Computed values

[DFT-LDA] MgCN2 (magnesium cyanamide) (space group I-4m2): atomic volume = 13.4 A^3/atom
[DFT (PBEsol)] Ga1 Ti3 Zn2 (space group P4/mmm), biaxially strained by +1.5% in the (001) plane, cell otherwise fixed: lowest Γ-point phonon frequency excluding acoustic modes (imaginary reported as negative) = 104.0 cm⁻¹
[DFT (PBEsol)] La1 Nb1 O8 Si2 (space group I-4m2) (remark: doubtful): hole effective mass (harmonic mean over directions) = 1.244 m_0
[DFT (r2SCAN)] K1 Na2 Rb1 S2 (space group P4mm): calculated smallest valence-to-conduction band gap at the same k-point = 3.069 eV
[DFT (r2SCAN)] MoS3 (molybdenum trisulphide) (space group Imma), biaxially strained by +1% in the (001) plane: atomic volume = 19.4 A^3/atom
[DFT-LDA] C1 Ge3 Pb2 (space group Cm), at 6 GPa (remark: without LO-TO splitting): maximum zone-center phonon frequency (no LO-TO splitting) = 668 cm⁻¹
[DFT-LDA] ZrAs (space group P63/mmc), started as NiAs type: DOS near EF (about ±0.2 eV) = 0.604 states/eV per atom, ⟨vF⟩ = 4.192 10⁵ m/s, relative energy vs. the P63/mmc polymorph = 86.42 meV/atom
[DFT-LDA] Ag1 Br4 Li3 (space group I-42m): me* = 0.35 m_0
[r²SCAN+SOC] Ta2SiGe (space group P2/m): DOS near EF (about ±0.2 eV) = 0.386 states/eV per atom, ⟨vF⟩ = 7.836 10⁵ m/s
[SOGGA] SrMgAg2AlIn (space group C2/m): ΔEf = -0.24 eV/atom
[vdW-DF3-opt2] Al1 In1 Ni2 Pt2 Ti2 (space group P-4m2), at 3 GPa: atomic volume = 14.4 A^3/atom
[WC] zincblende SiGe, biaxially strained by +1.5% in the (111) plane, cell otherwise fixed: E_strained − E_unstrained = 6.036 meV/atom, mean biaxial stress (tension positive) = 2.923 GPa
[DFT (r2SCAN)] monoclinic magnesium tungsten oxide, biaxially strained by -1% in the (001) plane: E_strained − E_unstrained = 1.896 meV/atom, mean biaxial stress (tension positive) = -2.830 GPa
[DFT (PBEsol)] Bi1 Cu1 Ge1 (space group F-43m) (remark: without LO-TO splitting): maximum zone-center phonon frequency (no LO-TO splitting) = 129 cm⁻¹
[DFT (PBEsol)] HfFeCoGa (space group F-43m): DOS near EF (about ±0.2 eV) = 0.197 states/eV per atom, ⟨vF⟩ = 2.478 10⁵ m/s, polycrystalline shear modulus in the Voigt-Reuss-Hill approximation = 109.2 GPa, Hill Young's modulus EH = 277.4 GPa, stiffness matrix element C11 = 338.4 GPa, stiffness matrix element C12 = 133.2 GPa
[hybrid DFT (HSE06)] D019 Ti3Sn: atomic volume = 17.6 A^3/atom
[r²SCAN+rVV10] Ag2 Be1 Se4 Ti1 (space group I-4): atomic volume = 23.0 A^3/atom
[GAM] Ag1 Co1 Ni1 (space group Imm2), keeping the CoNiCu lattice: DOS near EF (about ±0.2 eV) = 1.233 states/eV per atom, ⟨vF⟩ = 2.302 10⁵ m/s, electron spin polarization in an energy window around EF = -79.62 %, max. atomic spin moment ms = 1.795 μB
[DFT (r2SCAN)] Be1 Mg1 O4 Zn2 (space group I-42m): me* = 0.32 m_0
[hybrid DFT (HSE06)] Sb2 Si1 Zn1 (space group I-42d), biaxially strained by +0.5% in the (100) plane: calculated band gap Eg = 1.17 eV
[hybrid DFT (HSE06)] Hf2 N2 Sc1 (space group Immm): DOS near EF (about ±0.2 eV) = 0.373 states/eV per atom
[MACE-MPA-0 (machine-learned potential)] orthorhombic PtSi (space group Pnma), +1% uniaxial strain along [001]: lowest Γ-point phonon frequency excluding acoustic modes (imaginary reported as negative) = 21.12 cm⁻¹
[DFT (PBEsol)] PdNi2Ga (space group P4/mmm): bulk modulus = 198 GPa
[DFT (r2SCAN)] Ac4 N2 Te3 (space group C2/m) (remark: without LO-TO splitting): maximum zone-center phonon frequency (no LO-TO splitting) = 531 cm⁻¹
[DFT (r2SCAN)] InGaN2 (space group R3m), at 8 GPa: volume change = -4.428 %
[DFT (PBEsol)] Fe1 Li1 S1 Se1 (space group I212121) (remark: not the ground state; doubtful): ΔEf = -0.54 eV/atom
[hybrid DFT (HSE06)] In1 Pt1 Ti1 Zn1 (space group F-43m): calculated band gap Eg = 0.00 eV
[hybrid DFT (HSE06)] Ag1 Al3 (space group P2/c) (remark: doubtful: it includes the strain energy of another functional's geometry): ΔEf = 0.02 eV/atom
[DFT (r2SCAN)] Cd4 Hg1 S1 Se4 (space group R3m), biaxially strained by +1.6% in the (0001) plane, cell otherwise fixed: E_strained − E_unstrained = 5.249 meV/atom, mean biaxial stress (tension positive) = 1.801 GPa
[rVV10] Br1 F4 Ge4 I3 (space group Cm): atomic volume = 24.9 A^3/atom
[DFT (r2SCAN)] Bi1 Ca1 Li1 (space group I4/mmm): lattice parameter along the a axis = 4.500 Å, c = 16.52 Å, crystallographic density Dx = 5.083 g/cm³, mean nearest-neighbour distance = 3.126 Å
[DFT (r2SCAN)] rhombohedral lanthanum orthoferrite: DOS near EF (about ±0.4 eV) = 0.187 states/eV per atom, electron spin polarization in an energy window around EF = -29.71 %, max. atomic spin moment ms = 4.043 μB; vs experiment: LaFeO3 (Pnma): ordered moment 4.65 μB (for Fe, 43 K, neutron powder diffraction)